{"formula": "Cr7Ge", "sg": "Pm-3", "xc": "PET-OMat-S (machine-learned potential)", "volume per atom [Å³/atom]": 12}
{"formula": "P", "sg": "R-3m", "case": "external pressure of 4 GPa", "experiment": "P (Cmce) at ambient pressure: volume 19.03 Å³/atom (293 K, diffraction)", "xc": "LDA", "volume per atom [Å³/atom]": 18}
{"formula": "W5Mo7", "sg": "P2/m", "case": "-2% (001) biaxial strain", "xc": "EAM (force field)", "volume per atom [Å³/atom]": 15}
{"formula": "Ti5WMn4", "sg": "P4/mmm", "case": "external pressure of 16 GPa", "xc": "HSE06", "volume per atom [Å³/atom]": 13}
{"formula": "MoRhNi2", "sg": "P4/mmm", "xc": "r²SCAN+rVV10", "volume per atom [Å³/atom]": 12}
{"formula": "Cd3HfRh8", "sg": "P3m1", "xc": "BLYP", "volume per atom [Å³/atom]": 17}
{"formula": "GeO2", "sg": "Pbca", "experiment": "GeO2 (P42/mnm): volume 9.22 Å³/atom (diffraction)", "xc": "r2SCAN", "volume per atom [Å³/atom]": 10}
{"formula": "Zr4WGe3", "sg": "I4/mcm", "xc": "PET-OMat-S (machine-learned potential)", "volume per atom [Å³/atom]": 19}
{"formula": "ordered PbMg0.5Zn0.5Se2", "sg": "Pmmm", "xc": "PBEsol", "volume per atom [Å³/atom]": 24}
{"formula": "La2Pd2Ag", "sg": "Cmmm", "xc": "r2SCAN", "volume per atom [Å³/atom]": 25}
{"formula": "Ga4Al2N3AsP2", "sg": "R3", "case": "+1.6% (0001) biaxial strain", "xc": "r2SCAN", "volume per atom [Å³/atom]": 16}
{"formula": "ZrGa2-type TiAl2", "case": "external pressure of 6 GPa", "experiment": "TiAl2 (Cmmm) at ambient pressure: volume 16.09 Å³/atom (diffraction)", "xc": "CHGNet 0.3.0 (machine-learned potential)", "volume per atom [Å³/atom]": 15}
{"formula": "LaCoIn6", "sg": "P4/mmm", "xc": "BEEF-vdW", "volume per atom [Å³/atom]": 26}
{"formula": "Ti2TaCu6", "sg": "P6/mmm", "case": "at 6 GPa", "xc": "PBEsol", "volume per atom [Å³/atom]": 13}
{"formula": "Pb4HgTe5", "sg": "I4/mmm", "xc": "GFN1-xTB (tight binding)", "volume per atom [Å³/atom]": 30}
{"formula": "PdIn", "sg": "Cmcm", "xc": "PBEsol", "volume per atom [Å³/atom]": 20}